LaMgGaTe4 [I222] by r²SCAN+rVV10 => mass density 5.58 g cm⁻³, ΔE vs. competing phases 73 meV per atom, cohesive energy of the solid 3.77 eV per atom
MoBa2N2 [C2/m, no. 12] by r2SCAN => calculated Eg 0.06 eV
BiSc2Te [P-6m2, no. 187] by r2SCAN => bulk modulus 64 GPa
Fe5Mn4 [P2_1/m, no. 11] by r2SCAN => E_form 0.08 eV per atom
Pd9Ni2MgTe2 [P4/mmm, no. 123] by r2SCAN => mass density 9.76 g cm⁻³, ΔE vs. competing phases 48 meV per atom, cohesive energy of the solid 4.02 eV per atom, electronic DOS g(EF) 0.33 per eV per atom
Ga6FeCo5Sr12As6O18 [C222, no. 21] by r2SCAN => largest atom-resolved magnetic moment 2.62 Bohr magnetons, magnetization 0.00 T, absolute spin polarisation at the Fermi level 0.00 %
K4Ti2NH2OF15 [P1] by derived from DFT (r²SCAN) => r²SCAN bandgap before the G₀W₀ correction 3.22 eV
FeGe2 [C2/m] by r2SCAN => mean atomic volume 16.2 Å³ per atom
MnBa2F7 [P2_1/c, no. 14] by r²SCAN+U => largest atom-resolved magnetic moment 3.27 Bohr magnetons, magnetization 0.00 T, energy advantage of parallel spin alignment over the best alternative arrangement -19 meV per magnetic atom
(111) AlMn2ReC surface [P4/mmm, no. 123] by r2SCAN => work function φ 4.94 eV
WSnO3 [Cmcm, no. 63] by r²SCAN+rVV10 => calculated Eg 0.00 eV
GaNi3FeGe3 [Pm, no. 6] by PBEsol => shear elastic modulus 60 GPa, Young modulus 160 GPa
Bi2S3 [P2_1/m, no. 11], spin polarisation off by r²SCAN+rVV10 => E_form -0.40 eV per atom [measured: Bi2S3 (Pnma): formation enthalpy = -143.1 kJ/mol (298 K, tabulated standard enthalpy of formation)]
BiRaO3 [I4/m, no. 87] by r2SCAN => mean atomic volume 17.1 Å³ per atom
AlPt2Li [P4/mmm, no. 123] by r2SCAN => magnetic moment per atom 0.00 Bohr magnetons per atom
ZrNbMoN2 [P4/nmm] by r2SCAN => mean atomic volume 12.3 Å³ per atom
YNbCo [Pnma] by r2SCAN => E_form -0.02 eV per atom
AlTi2Ho [P6_3/mmc, no. 194] by r2SCAN => E_form 0.07 eV per atom
CdZnSnSb2Te [P3m1], temperature: 300, doping: 20 by r2SCAN => conductivity effective mass at an electron concentration of 10²⁰ cm⁻³ and 300 K 0.23 m0, Fermi surface complexity factor at 300 K for an electron concentration of 10²⁰ cm⁻³ 4.4, inertial (conductivity) effective mass at 300 K with 10²⁰ holes/cm³ 0.50 m0, Fermi surface complexity factor at 300 K for a hole concentration of 10²⁰ cm⁻³ 2.0, two-signed thermopower at 300 K -31 μV K⁻¹
AgAc4GeP3 [R3m, no. 160] by r²SCAN+rVV10 => bulk modulus 68 GPa
IrAl2O6 [P-31c, no. 163] by HSE06 => calculated Eg 1.28 eV
CaF2 [C2/m, no. 12] by r2SCAN => calculated Eg 7.54 eV [measured: CaF2 (Fm-3m): band gap = 12.6 eV]
V5MnTe6 [P-31m, no. 162] by r2SCAN => magnetization μ_0M (r2SCAN) 0.08 T
(10-12) 2H-Ge surface by r2SCAN => surface formation energy 1.16 J m⁻² [measured: Ge (Fd-3m): surface energy = 1.06 J/m² ({111} implied)]
OsCs2O5 [Fmm2, no. 42], spin polarisation off by r2SCAN => mass density 4.60 g cm⁻³, cohesive energy of the solid 4.42 eV per atom
Be5BaP4 [P-1, no. 2] by r2SCAN => E_form -0.56 eV per atom
Ta4Ir5As5 [I-4] by PBEsol => mean atomic volume 18.8 Å³ per atom
W3Ge [P4_2/nbc, no. 133], spin polarisation off by r2SCAN => mean atomic volume 15.5 Å³ per atom
SnSe3 [P1, no. 1] by r²SCAN+rVV10 => magnetic moment per atom 0.00 Bohr magnetons per atom
Hf2PS2 [P6_3/mmc, no. 194] by r²SCAN+rVV10 => E_form -1.61 eV per atom
Os3La3O11 [Pn-3, no. 201] by r2SCAN => E_form -2.33 eV per atom
CuBaO2 [P4_2/mmc, no. 131] by r²SCAN+U => mean atomic volume 15.1 Å³ per atom